DFT results

## tetragonal RhNi$_{3}$ (space group #139)
r2SCAN+rVV10 results
atomic volume: 11.4 Å^3/atom

## rhombohedral WTeO$_{6}$ (space group #148)
GGA-PBEsol results
atomic volume: 12.3 Å^3/atom

## BaPtSe6 (space group P-1)
r²SCAN results
atomic volume: 34.3 Å^3/atom

## trigonal Pb$_{2}$SnSSe$_{2}$ (space group #164), -1% biaxial strain in the (10-10) plane
GGA-PBEsol results
atomic volume: 26.5 Å^3/atom

## SrCoSi (space group P4/nmm)
BEEF-vdW results
atomic volume: 23.1 Å^3/atom

## tetragonal AgInSiTe$_{4}$ (space group #82)
r²SCAN results
atomic volume: 32.5 Å^3/atom

## tetragonal ZrTe (zirconium monotelluride) (space group #129), +1.2% biaxial strain in the (001) plane
rVV10 results
atomic volume: 26.8 Å^3/atom
expt.: unstrained ZrTe (P-6m2): volume = 23.68 Å³/atom (diffraction)

## monoclinic Ga$_{3}$AlN$_{3}$As (space group #6)
SevenNet-0 (machine-learned potential) results
atomic volume: 14.1 Å^3/atom

## Ba3Mg3Sb2AsH3 (space group R3)
HSE results
atomic volume: 24.6 Å^3/atom

## Ga3PAsSb (space group Cm)
SevenNet-0 (machine-learned potential) results
atomic volume: 24.4 Å^3/atom

## FeRh3Al2 (space group P4/mmm), +3% uniaxial strain along [100]
HSE results
atomic volume: 13.4 Å^3/atom

## cubic BNbO$_{4}$ (space group #216)
r²SCAN results
atomic volume: 18.3 Å^3/atom
expt.: BNbO4 (I41/amd): volume = 8.81 Å³/atom (diffraction)